Simulation summary

LAK run on cubic Cu3N finished: volume per atom = 14 Å^3/atom [experimental value: volume 13.87 Å³/atom (diffraction)]
BLYP run on Cr2(SO4)3 in R-3 finished: volume per atom = 13 Å^3/atom [experimental value: volume 12.30 Å³/atom (diffraction)]
LAK run on shandite Sn2Co3S2 finished: volume per atom = 17 Å^3/atom [experimental value: volume 15.54 Å³/atom (diffraction)]
optB86b-vdW run on helvine (Mn4Be3Si3O12S) finished: volume per atom = 12 Å^3/atom [experimental value: volume 12.14 Å³/atom (diffraction)]
vdW-DF2 run on L12 Pd3La in Pm-3m finished: volume per atom = 21 Å^3/atom [experimental value: volume 18.89 Å³/atom (diffraction)]
revPBE+D3 run on La4Cu6MnS10 in P-1 (remark: D3 may have made this false) finished: volume per atom = 18 Å^3/atom [experimental value: volume 19.36 Å³/atom (diffraction)]
LAK run on cubic NH4Cl in P-43m finished: volume per atom = 9 Å^3/atom
PET-MAD (a learned potential that was trained on r²SCAN), at its own relaxed structure and not DFT's run on trigonal MgBr2 in P-3m1 finished: volume per atom = 28 Å^3/atom
r²SCAN0 run on tetragonal In in I4/mmm finished: volume per atom = 26 Å^3/atom [experimental value: volume 26.14 Å³/atom (diffraction)]
optB86b-vdW run on monoclinic ZrS3 in P21/m finished: volume per atom = 21 Å^3/atom
BEEF-vdW run on cubic Rb2S finished: volume per atom = 41 Å^3/atom [experimental value: volume 37.31 Å³/atom (diffraction)]
PBEsol run on monoclinic Ti3O7H2 in C2/m finished: volume per atom = 11 Å^3/atom [experimental value: volume 11.31 Å³/atom (300 K, diffraction)]
rVV10 run on RhSb3 in Im-3 finished: volume per atom = 27 Å^3/atom [experimental value: volume 24.59 Å³/atom (diffraction)]
MS2 run on Sr2SnS3F2 in Pnma finished: volume per atom = 21 Å^3/atom [experimental value: volume 20.79 Å³/atom (diffraction)]
optB86b-vdW run on Zn4Si2O7(OH)2·H2O in Imm2 finished: volume per atom = 12 Å^3/atom [experimental value: volume 11.46 Å³/atom (70 K, diffraction)]
r²SCAN+D4 run on Ba2InSbSe5 in Cmc21 finished: volume per atom = 30 Å^3/atom [experimental value: volume 29.56 Å³/atom (153 K, diffraction)]
HSE06 run on C15 V2Ta in Fd-3m finished: volume per atom = 15 Å^3/atom [experimental value: volume 15.29 Å³/atom (diffraction)]
PBE run on beta-LiAl in Fd-3m finished: volume per atom = 16 Å^3/atom
LDA run on hexagonal YSi2 in P6/mmm finished: volume per atom = 18 Å^3/atom [experimental value: volume 17.71 Å³/atom (diffraction)]
revPBE+D3 run on monoclinic MoO2 in P21/c finished: volume per atom = 11 Å^3/atom [experimental value: volume 10.83 Å³/atom (diffraction)]
r²SCAN+rVV10 run on yttrium iron garnet (Fe5Y3O12) finished: volume per atom = 12 Å^3/atom [experimental value: volume 11.79 Å³/atom (diffraction)]
r²SCAN+rVV10 run on KB6 in Pm-3m finished: volume per atom = 11 Å^3/atom
HSE06 run on pyrite-type PtAs2 finished: volume per atom = 18 Å^3/atom [experimental value: volume 17.70 Å³/atom (diffraction)]
PBE0 run on orthorhombic LaFeO3 in Pnma finished: volume per atom = 12 Å^3/atom [experimental value: volume 12.10 Å³/atom (50 K, diffraction)]